alpha-MoB2 (P6/mmm): theory against experiment

### Bulk modulus
| source | value | notes |
|---|---|---|
| DFT-PBEsol | 320.6 GPa | calculated |
| BLYP | 271.2 GPa | calculated |
| DFT-r2SCAN | 313.8 GPa | calculated |
| DFT-PBE | 304 GPa | calculated |
| SevenNet-0 (machine-learned potential) | 313.3 GPa | calculated |
| r2SCAN+rVV10 | 316.9 GPa | calculated |
| PET-MAD-S 1.6 (machine-learned potential) | 218.7 GPa | calculated |
| rev-vdW-DF2 | 301.1 GPa | calculated |
| PET-OMat-S (machine-learned potential) | 280.6 GPa | calculated |
| measured | 317 GPa | powder, synchrotron XRD in a diamond anvil cell to 32.1 GPa |

### Lattice constant a
| source | value | notes |
|---|---|---|
| DFT-r2SCAN | 3.019 Å | calculated |
| DFT-PBEsol | 3.018 Å | calculated |
| DFT-PBE | 3.025 Å | calculated |
| measured | 3.04 Å | C32 |

### Lattice constant c
| source | value | notes |
|---|---|---|
| DFT-PBEsol | 3.281 Å | calculated |
| DFT-PBE | 3.328 Å | calculated |
| DFT-r2SCAN | 3.325 Å | calculated |
| measured | 3.113 Å | AlB2 type |
| measured | 3.07 Å | C32 |

### Density
| source | value | notes |
|---|---|---|
| DFT-PBE | 7.397 g/cm³ | calculated |
| DFT-PBEsol | 7.544 g/cm³ | calculated |
| DFT-r2SCAN | 7.45 g/cm³ | calculated |
| measured | 7.8 g/cm³ | hexagonal |
| measured | 7780 kg/m³, or 7.78 g/cm³ | AlB2 type |

### Volume
| source | value | notes |
|---|---|---|
| vdW-DF-cx | 8.665 Å³/atom | calculated |
| r2SCAN+SOC | 8.732 Å³/atom | calculated |
| optB88-vdW | 8.927 Å³/atom | calculated |
| DFT (LDA) | 8.464 Å³/atom | calculated |
| DFT-PBEsol | 8.624 Å³/atom | calculated |
| DFT-HSE06 | 8.605 Å³/atom | calculated |
| MS2 | 8.69 Å³/atom | calculated |
| BLYP | 9.15 Å³/atom | calculated |
| PET-MAD-S 1.6 (machine-learned potential) | 8.757 Å³/atom | calculated |
| DFT-PBE | 8.802 Å³/atom | calculated |
| SevenNet-l3i5 (machine-learned potential) | 8.884 Å³/atom | calculated |
| r2SCAN+D3(BJ) | 8.629 Å³/atom | calculated |
| PBE+rVV10L | 8.781 Å³/atom | calculated |
| rev-vdW-DF2 | 8.834 Å³/atom | calculated |
| measured | 8.36 Å³/atom | diffraction |
| measured | 8.27 Å³/atom | diffraction |

### Cohesive energy
| source | value | notes |
|---|---|---|
| DFT-r2SCAN | 6.28 eV/atom | calculated |
| DFT-PBE | 6.56 eV/atom | calculated |
| measured | 6.55 eV per atom | hexagonal, atomization energy from thermochemical data at 298 K |